compound, symmetry, case, method, remark, result, experiment
Ni1 O1, R3̄m, +3% biaxial strain in the (0001) plane, AM05+U, -, largest spin moment on one atom 1.675 μB, "unstrained Ni1 O1 (R-3m): ordered moment = 1.94 μB (for Ni, 2 K, neutron powder diffraction)"
F6 K2 Mg1 Ni1, Fm3̄m, at 5 GPa, GGA-PBE, doubtful, largest spin moment on one atom 1.699 μB, -
CaRuO2Se, P4/mmm, -, DFT-LDA, doubtful, largest spin moment on one atom 0.000 μB, -
rhodochrosite (MnCO₃), R3̄c, -1.5% biaxial strain in the (10-10) plane, r2SCAN meta-GGA, -, "largest spin moment on one atom 4.555 μB; energy relative to the unstrained cell 2.590 meV/atom; mean in-plane stress, positive in tension -2.739 GPa", "unstrained MnCO3 (calcite, R-3c): ordered moment = 5 μB (for Mn)"